Simulation summary

Within DFT (r2SCAN), Gd15AcBi16O48 in R3 is found to have a cell volume per atom of 16.0 Å^3/atom.

Bi3TeS6 in P21/m was studied in DFT (LDA), where its cell volume per atom equals 25.1 Å^3/atom.

Ni2V4O9 in P-3c1 was studied in r2SCAN+rVV10, where its cell volume per atom equals 9.6 Å^3/atom.

ZrSiTe in P4/nmm was studied in r2SCAN+D4, where its cell volume per atom equals 22.6 Å^3/atom. In experiments on it, the volume is 21.66 Å³/atom (295 K, diffraction).